Simulation summary

We ran r²SCAN on CeHf3Si4 in Pm (-1% uniaxial strain along [100]) and found that its atomic volume is 18 Å³/atom. When ZnPbO2 in P4mm is calculated with r²SCAN, the theoretical E_g^dir is 2.380 eV. When B2 PbSe is calculated with LAK, the electronic density of states near the Fermi level (within about 0.2 eV) is 0.196 states/eV per atom and the ⟨v_F⟩ is 4.151 10⁵ m/s. We ran GGA-PBE on AgCo in R-3m and found that its atomic volume is 15 Å³/atom. When ordered In0.5Ga0.5Sb in P3m1 (biaxially strained by -2% in the (0001) plane) is calculated with GGA-PBE (remark: without LO-TO splitting), the highest Γ-point phonon frequency is 200 1/cm. When rock-salt VC is calculated with LDA (VWN), the electronic density of states near the Fermi level (within about 0.2 eV) is 0.566 states/eV per atom and the ⟨v_F⟩ is 4.663 10⁵ m/s. When Co2Ni2SiGe in Pm (uniaxial [001] strain of +0.75%) is calculated with GGA-PBEsol, the atomic volume is 11 Å³/atom. We ran vdW-DF-cx on HfZr2TiN4 in C2/m (uniaxial [001] strain of +1%) and found that its electronic density of states near the Fermi level (within about 0.2 eV) is 0.371 states/eV per atom. When Sn2GeSiO8 in C2 (-0.75% biaxial strain in the (100) plane) is calculated with GGA-PBEsol, the effective mass of electrons is 0.46 m_0. When Co2Ag2AlP in P3m1 is calculated with GGA-PBE, the atomic volume is 15 Å³/atom. When Hf2ZrGe3N8 in P1 is calculated with GGA-PBEsol, the atomic volume is 12 Å³/atom. We ran GGA-PBEsol on Sn3SSe2 in Immm and found that its shear modulus (VRH average) is 30.01 GPa, its E_VRH is 76.76 GPa, its ν_H is 0.279, its longitudinal wave velocity of the polycrystalline aggregate is 4.108 km/s, its aggregate shear-wave velocity V_S is 2.274 km/s and its Debye temperature from elastic wave velocities is 254.4 K. When Li2TaNbO6 in R-3 is calculated with r²SCAN, the theoretical bandgap is 3.2 eV. We ran rev-vdW-DF2 on ordered Sn0.5Si0.5Sb in P4/mmm and found that its electronic density of states near the Fermi level (within about 0.2 eV) is 0.573 states/eV per atom. When WMo5 in C2/m (biaxially strained by +1% in the (100) plane) is calculated with EAM (force field), the energy relative to the unstrained structure is 4.594 meV/atom and the mean biaxial stress (tension positive) is 4.643 GPa. When ordered GaP0.2As0.8 in R3m is calculated with GFN1-xTB (tight binding), the bulk modulus B is 59 GPa. When delafossite CuAlO2 in R-3m (biaxially strained by -1.6% in the (0001) plane) is calculated with GGA-PBEsol (remark: without LO-TO splitting), the highest Γ-point phonon frequency is 764 1/cm. When unstrained CuAlO2 (delafossite, R-3m) is measured, the highest zone-centre phonon is 767 cm⁻¹ (powder, Raman spectroscopy). When CsAsF6 in R-3 (on the lattice of RbAsF6) is calculated with PBE0@PBE, the theoretical E_g^dir is 9.433 eV. We ran r²SCAN on KTi2TaO6 in P4mm (at 5 GPa) (remark: not the ground state) and found that its electronic density of states near the Fermi level (within about 0.2 eV) is 0.149 states/eV per atom, its degree of spin polarisation around E_F is 64.40 % and its maximum local spin moment is 1.187 Bohr magnetons. We ran GGA-PBEsol on AlSb in F-43m (+1.2% biaxial strain in the (111) plane) and found that its cell parameter a is 6.204 angstrom, its theoretical density is 4.138 g/cc, its mean nearest-neighbour distance is 2.673 angstrom, its shortest Al–neighbor distance in the first coordination shell is 2.673 angstrom, its d_max from Al to its first coordination shell is 2.691 angstrom and its relative change in the (111) interplanar spacing is -0.671 %. Experimentally, unstrained AlSb (F-43m) has a density of 4.26 g/cm³ (300 K). Experimentally, unstrained AlSb (cubic, F-43m) has a = 6.14 Å. We ran PET-OMat-S (machine-learned potential) on Zn2GeSiN4 in P21 and found that its atomic volume is 11 Å³/atom. When Li2NbBiO6 in R-3 (+0.8% biaxial strain in the (0001) plane) is calculated with HSE06@PBE, the theoretical bandgap is 2.9 eV. We ran SevenNet-l3i5 (machine-learned potential) on InAlO3 in R-3c and found that its atomic volume is 10 Å³/atom. We ran GGA-PBEsol on RbMoIn2F6 in Fm-3m and found that its maximum local spin moment is 2.477 Bohr magnetons. We ran HSE03 on Y3In2AlN6 in P4mm and found that its theoretical E_g^dir is 1.217 eV. We ran MS2 on TiCoNi2Al2 in Amm2 and found that its electronic density of states near the Fermi level (within about 0.2 eV) is 0.589 states/eV per atom. When Si7C6Ge in Cm (at 2 GPa) is calculated with GGA-PBEsol, the atomic volume is 12 Å³/atom. We ran GGA-PBE on InGaAlP3 in P3m1 and found that its effective mass of electrons is 0.11 m_0. When BaEuCuSi3 in Fddd is calculated with PBE+U, the formation energy is -0.5 eV atom⁻¹. We ran PET-OMat-S (machine-learned potential) on CoCuAl5 in Cm (biaxially strained by +1% in the (010) plane) and found that its energy relative to the unstrained structure is 1.208 meV/atom and its mean biaxial stress (tension positive) is 1.375 GPa. We ran GGA-PBE on InGaP2 in P3m1 and found that its hole eff. mass (directional harmonic avg.) is 0.158 m_0. When α-Si3N4 in P31c (-2.4% biaxial strain in the (0001) plane, other dimensions held) is calculated with GGA-PBEsol, the frequency of the lowest Γ-point optical mode (negative values denote imaginary frequencies) is 183.5 1/cm and the ε_∞ (isotropic average) is 4.287. Experimentally, unstrained Si3N4 (amorphous) has an electronic permittivity of 3.8.